Computed values

Compound & Symmetry & Case & Theory & Remark & Calculated minimum direct energy gap [eV] & expt. \\
\hline
SnHfS₂Se₂ & #156 & - & GW (G0W0 from PBE) & - & 2.071 & - \\
pyrite-type RuS₂ & #205 & -1.5% equibiaxial strain in (001) & HSE06@PBE & - & 2.112 & unstrained RuS2 (Pa-3): smallest direct gap 1.85 eV \\
CdSr₃F₈ & #221 & - & PBE & - & 4.862 & - \\
SnSi5C6 & P3m1 & - & GFN1-xTB (tight binding) & - & 2.531 & - \\
HgB2TiO6 & R-3 & +1.5% biaxial strain in the (0001) plane & GW (G0W0 from PBEsol) & - & 4.096 & - \\
KBiCl4 & - & sheet & LDA+SOC & - & 2.518 & - \\
ordered Ge₀.₂₅Si₀.₇₅O₂ & #47 & +0.8% equibiaxial strain in (001) & HSE06@PBE & - & 5.756 & - \\
TiSiO₄ & #65 & -1.5% strain applied along the [100] axis & GW (G0W0 from PBE) & - & 2.723 & - \\
monoclinic InSe & - & - & HSE06+D3(BJ) & - & 1.746 & InSe (rhombohedral, R3m): smallest direct gap 1.35 eV \\
rutile HfO2 & P42/mnm & - & PBE & - & 3.983 & HfO2 (monoclinic, P21/c): smallest direct gap 5.61 eV (powder, 300 K, diffuse reflectance) \\
wurtz-stannite SnCdLi₂S₄ & - & +3% equibiaxial strain in (010) & PBEsol & - & 1.697 & unstrained SnCdLi2S4 (Pmn21): optical gap 3.26 eV (diffuse-reflectance spectroscopy) \\
LaLuGa2O6 & P4/mmm & - & PBE & - & 3.277 & - \\
ordered Hf₀.₅Ti₀.₅S₂ & #164 & - & HSEsol & - & 1.098 & - \\
TiSnSr₂O₆ & #123 & - & TPSS & - & 2.397 & - \\
Cd3Se2Te & P3m1 & +0.75% uniaxial strain along [0001] & HSE06@PBE & - & 0.809 & - \\
TaScO₄ & #65 & - & SCAN & - & 2.900 & - \\
Al₃ScZn₂O₈ & #166 & -0.8% equibiaxial strain in (0001) & optB86b-vdW & - & 3.694 & - \\
InS & #58 & - & r²SCAN & - & 2.161 & smallest direct gap 2.58 eV (orthorhombic, single crystal, 10 K, optical absorption) \\
SnLa₂SrO₆ & #14 & under 1.5 GPa & HSE06@PBE & - & 3.508 & - \\
In₃P₂As & #156 & - & PBEsol & doubtful: the gap is so narrow that the bands may be crossed or inverted & 0.142 & - \\
ordered Hg₀.₅Mg₀.₅Se & #160 & - & PBE0 & - & 1.759 & - \\
ordered CdS₀.₇₅Se₀.₂₅ & #215 & -1% strain applied along the [110] axis & HSE06@PBE & - & 1.664 & - \\
ordered MoSe₁.₅Te₀.₅ & #156 & - & HSE06@PBE & - & 1.326 & MoSe1.5Te0.5 (alloy, P63/mmc): optical gap 1.42 eV (1 layer, photoluminescence peak) \\
TaBiCs₄Cl₁₂ & #166 & -0.5% equibiaxial strain in (0001) & PBE0@PBE & - & 3.069 & - \\
InKRb₂F₆ & #225 & - & WC & - & 5.387 & - \\
ZrO₂ & #29 & - & HSE06@PBE & - & 6.070 & ZrO2 (monoclinic, P21/c): smallest direct gap 5.3 eV (electron energy loss spectroscopy) \\
HfSiN₂O & #9 & - & PBEsol & - & 3.753 & - \\
NaMgAs & P4/nmm & -1.5% biaxial strain in the (001) plane & PBE0 & - & 2.492 & - \\
MgCdZn2S4 & P3m1 & +2% biaxial strain in the (0001) plane & HSE06 & - & 2.637 & - \\
ordered In₀.₅Ga₀.₅N & #156 & - & GW (G0W0 from PBEsol) & - & 1.016 & In0.5Ga0.5N (alloy, wurtzite, P63mc): band gap 1.75 eV (film, 295 K, optical absorption) \\
AlScO₃ & #161 & under 7.5 GPa & GW (G0W0 from PBE) & - & 7.597 & - \\
GaAs & - & - & GW (G0W0 from PBE) & - & 1.322 & band gap 1.43 eV (zincblende) \\